## ordered W<sub>0.5</sub>Mo<sub>0.5</sub>Se<sub>2</sub> (Pmmn, #59), 2D sheet, 1 monolayer
DFT-PBEsol results
remark: doubtful: it includes the strain energy of another functional's geometry
enthalpy of formation: -0.60 eV atom⁻¹

## InP (indium phosphide), (110) slab, about 10 Å thick, with antimony in place of the outermost phosphorus
PBE+D4 results
theoretical minimum direct band gap: 0.342 eV

## t-zirconium dioxide, N-for-O substitution, x_N = 25%
HSE06@PBE results
remark: doubtful
theoretical largest spacing between adjacent energy levels near the Fermi level: 1.699 eV
experimental value: undoped ZrO2 (tetragonal, P42/nmc): band gap 5.8 eV

## ordered InAs<sub>0.25</sub>P<sub>0.75</sub> (P-43m, #215), N-for-As substitution, sublattice concentration 1/4
DFT-HSE06 results
theoretical largest spacing between adjacent energy levels near the Fermi level: 0.838 eV
theoretical energy of the lowest unoccupied state relative to the highest occupied state: 0.838 eV

## InAlN2 (P3m1), Ga substituting for Al, 1 in 9
DFT (LDA) results
lattice parameter a: 3.288 Å
lattice parameter c: 5.417 Å
average nearest-neighbor distance at the 4-coordinate dopant site: 1.991 Å
ΔV<sub>atom</sub>/V<sub>atom</sub>: 0.391 %

## ordered LiCl<sub>0.6</sub>Br<sub>0.4</sub> (R-3m, #166), (11-20) slab, film 7.2 angstroms in thickness
DFT (LDA) results
electron affinity: 2.03 eV

## GaAlAsSb (P3m1, #156)
DFT-PBE results
m<sub>e</sub>*: 0.12 m_0

## marcasite iron ditelluride (Pnnm, #58), (010) slab, film 9.2 angstroms in thickness
DFT-PBEsol results
nearest-neighbor distance averaged over all atoms: 2.495 Å
slab thickness between the outermost nuclei: 8.245 Å
min. internuclear distance: 2.452 Å

## K<sub>2</sub>Li<sub>2</sub>HfTiN<sub>4</sub> (I-42m, #121)
mBJ results
direction-averaged hole mass m<sub>h</sub> (harmonic mean): 1.374 m_0

## RhIrO<sub>4</sub> (Cmmm, #65), neutral Ir monovacancy, 24-atom supercell, elemental reference states
MACE-MPA-0 (machine-learned potential) results
E<sub>f</sub>: 4.15 eV

## K<sub>2</sub>S (potassium sulphide) (Fm-3m, #225), (111) slab, film 8.5 angstroms in thickness
DFT-PBE results
remark: doubtful: it includes the strain energy of another functional's geometry
E<sub>surf</sub>: 0.17 J/m²

## CaZnF<sub>4</sub> (Cmmm, #65), (010) slab, film 7.1 angstroms in thickness
DFT-PBEsol results
electron affinity: 3.27 eV

## CaCu5-type YCo<sub>5</sub>
DFT-PBEsol results
magnetic moment per atom: 1.18 μB/atom
experimental value: saturation moment per atom 1.283 μB (powder, 4.24 K, magnetization in fields up to 70 kOe)

## Zr2AlC MAX phase (P63/mmc), (11-20) surface, 4.9 Å film
DFT-PBEsol results
electronic density of states near the Fermi level (within about 0.2 eV): 0.838 states/eV per atom

## Ge<sub>6</sub>Te<sub>5</sub>S, 2D sheet
PBE0@PBE results
theoretical band gap: 1.98 eV

## Al2PAs (R3m), neutral Al vacancy (next to 1 As and 3 P), 28-atom cell
TPSS results
theoretical largest spacing between adjacent energy levels near the Fermi level: 1.288 eV
theoretical energy of the lowest unoccupied state relative to the highest occupied state: 0.015 eV

## Ni2TiSnO6 (R3)
DFT-PBEsol results
m<sub>e</sub>*: 1.68 m_0

## InAl<sub>4</sub>P<sub>3</sub>As<sub>2</sub> (Cm, #8)
WC results
theoretical largest spacing between adjacent energy levels near the Fermi level: 1.210 eV
theoretical energy of the lowest unoccupied state relative to the highest occupied state: 1.210 eV

## Sn<sub>2</sub>SiGeO<sub>8</sub> (Immm, #71)
DFT-PBE results
v<sub>t</sub> (polycrystal): 4.157 km s⁻¹
θ<sub>D</sub> from elastic constants: 625.0 K

## Pb<sub>2</sub>Sn<sub>2</sub>SeS<sub>5</sub>, 2D sheet
DFT (LDA) results
alloy formation energy referenced to the corresponding PbSnSe<sub>3</sub> and PbSnS<sub>3</sub> sheets: 10.40 meV atom⁻¹

## Hf<sub>4</sub>CP<sub>4</sub> (I4/mmm, #139), (100) slab, film 4.5 angstroms in thickness
DFT-PBEsol results
ionization potential (IP): 4.39 eV

## BeZnSe<sub>2</sub> (I-42d, #122), (110) slab, film 7.8 angstroms in thickness
DFT-PBE results
nearest-neighbor distance averaged over all atoms: 2.259 Å
slab thickness between the outermost nuclei: 6.354 Å
min. internuclear distance: 2.165 Å

## Na2Zn2O3 (P43212), Cl substituting for O (4-fold site), 1 in 12
DFT-PBEsol results
substitutional energy: 1.96 eV

## ScAlN2 (P3m1), neutral O interstitial, 36-atom cell, from the pure elements
DFT-PBE results
remark: doubtful: it includes the strain energy of another functional's geometry
E<sub>f</sub>: -0.27 eV